Simulation summary

DFT-PBEsol predicts that Al4 Mo1 Ni5 (P4/mmm, no. 123) (+1% isotropic strain within the (001) plane) has a volume of 12.0 Å³/atom. r2SCAN+rVV10 gives C<sub>6</sub>H<sub>4</sub>BCl<sub>3</sub>N<sub>2</sub>Se (C2/m, no. 12) a mean electron effective mass of 2.69 m_e. DFT-r2SCAN predicts that TaW2Al5 (P4/mmm) has a density of states within about 0.2 eV of the Fermi level of 0.606 states/eV per atom. DFT-HSE06 gives BaIrRh2In4 (R-3m) a formation energy of -0.47 eV/atom. r2SCAN+D3(BJ) gives C3H3BrN2S3 (P21/m) (remark: doubtful) a mean electron effective mass of 3.53 m_e. DFT-HSE06 predicts that As1 Ba1 P1 Ru2 (I4mm, no. 107) has a bulk modulus of 91 GPa. DFT-r2SCAN gives Ga1 Ru8 (I4/mmm, no. 139) (same cell size and shape as Co<sub>8</sub>Ga) a density of states within about 0.2 eV of the Fermi level of 0.634 states/eV per atom. rev-vdW-DF2 gives NbPtS4 (P2/m) a formation energy of -0.69 eV/atom. PET-OMat-S (machine-learned potential) predicts that F1 O2 Pd1 (C222<sub>1</sub>, no. 20) (remark: without LO-TO splitting) has a highest zone-center phonon frequency of 1035 cm-1. SevenNet-l3i5 (machine-learned potential) gives Mg3 Se5 Te1 Zn3 (P3m1, no. 156) a bulk modulus of 47 GPa. Measurements on InAs0.50Sb0.50 (alloy, zinc blende, F-43m) find a band gap of 0.11 eV (film, 5 K, magneto-infrared transmission). DFT-PBEsol gives As1 In2 Sb1 (F-43m, no. 216) a theoretical band gap of 0.00 eV. DFT-r2SCAN gives SrPd5Ge2 (Immm) (at 3 GPa) a longest distance from Pd to its first shell of neighbours of 2.978 Å and a change in volume of -2.486 %.